First-principles data

[AM05] YCrO3 (Pnma), spins alternating (010) planes: largest on-site spin moment = 2.606 μ_B [observed: YCrO3 (Pnma): ordered moment = 2.45 μB (for Cr, at 12 K, by neutron diffraction, on a powder)]